Computed values

Fe3Co4Pt (Cmmm) / GGA-PBEsol / volume 11.6 Å^3/atom
Heusler MnNi₂Sn (Fm3̄m) / GGA-PBEsol / near-Fermi-level density of states (DOS, window half-width ≈ 0.2 eV) 0.660 states/eV per atom / average Fermi velocity 4.401 10⁵ m/s / DOS spin polarization near EF -27.68 % / G_VRH 40.00 GPa / VRH-averaged elastic modulus E 110.9 GPa / elastic stiffness coefficient c11 175.5 GPa
ordered SnS₁.₅Se₀.₅ (P3m1), biaxially strained by +2% in the (0001) plane / PBE+D3(BJ) / strain energy Es 7.267 meV per atom / average in-plane stress (tensile positive) 2.539 GPa
ThGeO4 (I41/amd), -2% uniaxial strain along [100] / SevenNet-0 (machine-learned potential) / volume 14.5 Å^3/atom [experiment: unstrained ThGeO4 (I41/amd): volume = 14.24 Å³/atom (diffraction)]
BiCl3 (P-3) / PET-OMat-S+D3(BJ) (machine-learned potential) / formation energy per atom -1.25 eV/atom [experiment: BiCl3 (phase not stated): formation enthalpy = -379.1 kJ/mol (298 K)]
Zn4S3Te (Cm), -2% biaxial strain in the (001) plane / r²SCAN / a-axis lattice constant 14.31 Å / cell length b 3.866 Å / c lattice constant 6.850 Å / crystal density 4.755 g/cm^3 / ⟨dNN⟩ 2.357 Å / minimum first-shell coordination distance d_min of Zn 2.308 Å
LiO3Cl (Pnma) / GGA-PBE (remark: doubtful: it includes the strain energy of another functional's geometry) / formation energy per atom -0.61 eV/atom [experiment: LiO3Cl (phase not stated): formation enthalpy = -87.36 kcal/mol]
TiNbC₂ (P6₃mc) / PET-OMat-S (machine-learned potential) / formation energy per atom -0.25 eV/atom
K2NaGaAs2 (Ibam) / GGA-PBE / frequency of the lowest Γ-point optical mode (negative values denote imaginary frequencies) 69.48 cm-1
Rb₂ScAgBr₆ (Fm3̄m) / GGA-PBE / volume 33.8 Å^3/atom
Ga₇BAs₈ (Pm) / HSE06@PBE / calculated direct band gap 1.129 eV
YCo₅ (P6/mmm) / MACE-MPA-0 (machine-learned potential) / formation energy per atom -0.10 eV/atom